Simulation summary

PBEsol predicts that hexagonal Gd2O2S has an atomic volume of 16.7 Å^3/atom. Experimentally, Gd2O2S (P-3m1) has a volume of 17.12 Å³/atom (diffraction).
SevenNet-0 (machine-learned potential) gives ZrSc2SrO6 [#155] an atomic volume of 13.0 Å^3/atom.
PBE predicts that ReMoN2O2 [Pc] has an atomic volume of 10.2 Å^3/atom.
r2SCAN gives Ge2Si3 [#12] an atomic volume of 21.1 Å^3/atom.
SevenNet-l3i5 (machine-learned potential) gives Zr2SrCaO6 [#123] an atomic volume of 14.6 Å^3/atom.
PBEsol gives SnGe [#186] an atomic volume of 28.4 Å^3/atom.
PBE gives Ti2PbSrO6 [#123] ((001) plane strained biaxially by -1%) an atomic volume of 12.2 Å^3/atom.
PBEsol predicts that MnP-type NiSi has an atomic volume of 11.8 Å^3/atom. Measurements on it find a volume of 12.15 Å³/atom (diffraction).
PET-OMAD-S (machine-learned potential) predicts that Ni2Sc [#227] ((001) plane strained biaxially by +1%) has an atomic volume of 13.3 Å^3/atom. In the lab, unstrained Ni2Sc (Fd-3m) shows a volume of 13.72 Å³/atom (diffraction).
PBE+D3(BJ) gives wurtzite BN an atomic volume of 5.9 Å^3/atom. As measured, BN (F-43m) has a volume of 5.91 Å³/atom (diffraction).
PET-MAD-S 1.6 (machine-learned potential) gives vesignieite BaH2Cu3V2O10 [#12] ((010) plane strained biaxially by -1%) an atomic volume of 11.6 Å^3/atom. Experimentally, unstrained BaH2Cu3V2O10 (C2/m) has a volume of 11.64 Å³/atom (diffraction).
PET-OMAD-S (machine-learned potential) predicts that Ta2NbTi2C5 [#160] has an atomic volume of 10.5 Å^3/atom.